RuAl2 (I4/mmm), Hf substituting for Ru, 1 in 9; TPSS (remark: doubtful: the moment doesn't fit the electron count, so bands are partly filled on this k-mesh); total spin moment ms of the cell 0.629 μB; maximum spin magnetic moment on a single atom 0.199 μB
LaAu2In (P63/mmc), (10-10) facet, 12.5-Å-thick slab; r2SCAN+D4+SOC; work function 3.44 eV
Sn2TiO4 (P42/mbc); HSE06 hybrid DFT; calculated largest Eg near the Fermi energy 1.962 eV; calculated E_gap (HOMO-LUMO) 1.962 eV [lab value: optical gap 1.5 eV (roughly, the onset of the photovoltage, at an unstated temperature, by surface photovoltage spectroscopy, on a powder)]
LiIrSn4 (Fmmm), substitutional silver impurity at the lithium site, 1 out of 4; r2SCAN meta-GGA; substitutional energy 1.36 eV
Be4SiGe3P2Sb2As4 (P1); MACE-MPA-0 (machine-learned potential); maximum zone-centre phonon frequency ω_max of the modelled cell 546.8 cm^-1; ΔE_mix vs. P1 Be2Ge2PSbAs2 and P1 Be2Si2PSbAs2 -0.405 meV per atom
CsI2 (C2/m); HSE06 hybrid DFT; shear modulus (VRH average) 2.02 GPa; isotropic Young's modulus in the Voigt–Reuss–Hill (VRH) scheme 5.49 GPa; polycrystalline Poisson's ratio ν (Hill average) 0.360; longitudinal sound velocity vl (polycrystalline) 1.603 km s⁻¹; isotropic aggregate VS 0.750 km s⁻¹; Debye temperature from elastic constants 64.37 K
LiMnF4 (P21/c), (110) facet, 8.5-Å-thick slab; WC; magnetization M 0.67 μB per atom
CoNiCu2 (R-3m), (11-20) surface, 6.2 Å film; HISS (remark: doubtful: the cells may be in different spin or electronic states, so their differences needn't come from the stated change); work function 4.17 eV
VB2F8 (C2/m), neutral copper interstitial defect, 33-atom supercell, referenced to the pure elements; HSE06+D3(BJ) (remark: doubtful: it includes the strain energy of another functional's geometry); formation enthalpy 3.76 eV
CdAlCl4 (P-1); rev-vdW-DF2; calculated bandgap 2.77 eV
3R-gallium selenide, substitutional hafnium impurity at the gallium site (site 2 of 2), 1 out of 14; r2SCAN meta-GGA; calculated largest Eg near the Fermi energy 0.986 eV; calculated E_gap (HOMO-LUMO) 0.000 eV [lab value: undoped GaSe (R3m): band gap 2.0 eV]
FeGeOSe (Pca21); HSEsol (remark: not the ground state); direction-averaged hole mass mh (harmonic mean) 0.578 m_e; maximum spin magnetic moment on a single atom 3.423 μB